Calculated properties

ZrNbSi$_{2}$As$_{2}$ [P4mm] by r2SCAN => volume per atom 17.1 Å3/atom
TiCr$_{2}$AlC$_{2}$ [P6$_{3}$/mmc], -2% uniaxial strain parallel to [0001] by PBEsol => calculated E$_{g}$ 0.00 eV
RhCo$_{3}$Ni$_{2}$Cu$_{6}$ [I4/mmm] by MACE-MPA-0 (machine-learned potential) => minimum optical phonon frequency ω$_{min}$ at the Γ point (imaginary modes negative) 90.67 cm^-1
NiCr2SnO6 [R3] by AK13 => maximum local spin moment 2.989 μ_B
MnIn12 [Im-3] by PBEsol => magnetic moment per atom 0.25 μB/atom
Mo$_{2}$Ag$_{3}$Co$_{3}$ [Amm2], +1.5% uniaxial strain parallel to [010] by r2SCAN => magnetic moment per atom 0.60 μB/atom
MoO$_{3}$ [Cmcm], +1% uniaxial strain parallel to [100] by rev-vdW-DF2 (remark: doubtful: the gap is so narrow that the bands may be crossed or inverted) => calculated min. direct gap 0.866 eV [expt.: MoO3 (orthorhombic alpha-MoO3, Pnma): smallest direct gap 3.2 eV (nanostructure, diffuse reflectance spectroscopy)]
CdBiP [C2] by LDA => volume per atom 26.1 Å3/atom
KYbBr$_{3}$ [Pm$\bar{3}$m], (111) in-plane biaxial strain of +1.5% by ωB97X (remark: 4f levels left out) => calculated min. direct gap 9.539 eV, strain energy E$_{s}$ 1.580 meV per atom, ⟨σ$_{∥}$⟩ (tension positive) 0.469 GPa
AuAg$_{2}$In$_{4}$ [C2/m] by r2SCAN => bulk modulus B 66 GPa
CsCuF$_{4}$ [P4/mmm] by PBEsol (remark: doubtful: two programs disagree under PBEsol) => reflectance at 589 nm 6.238 %, extinction coefficient κ (λ = 589 nm) 0.520
LiTaS$_{3}$ [Pnma] by r2SCAN => lattice parameter a 6.076 angstrom, unit-cell edge length b 10.87 angstrom, cell length c 5.742 angstrom, crystal density 4.976 g cm⁻³, average nearest-neighbor distance 2.352 angstrom, minimum first-shell distance around Li 2.425 angstrom
TaPdCuIn [F$\bar{4}$3m] by LDA => calculated E$_{g}$ 0.00 eV
wurtzite CdSe [P63mc], +4.5% shear strain between [0001] and [11-20] by DD-r2SCANH => calculated E$_{g}$ 1.85 eV [expt.: unstrained CdSe (P63mc): band gap 1.73 eV (bulk)]
Sr$_{2}$SH$_{2}$ [P$\bar{3}$m1], [1$\bar{1}$00]–[0001] shear strain: +4.5% by sX-LDA => onset of the high-absorption region (α ≥ 10/μm) 3.711 eV, reflectance at 589 nm 12.22 %, index of refraction at 589 nm 2.075, extinction coefficient κ (λ = 589 nm) 0.000, index of refraction at 193 nm 2.230, extinction coefficient κ (λ = 193 nm) 1.171
LiNbRuSi [F$\bar{4}$3m] by HSE06 => enthalpy of formation -0.68 eV atom⁻¹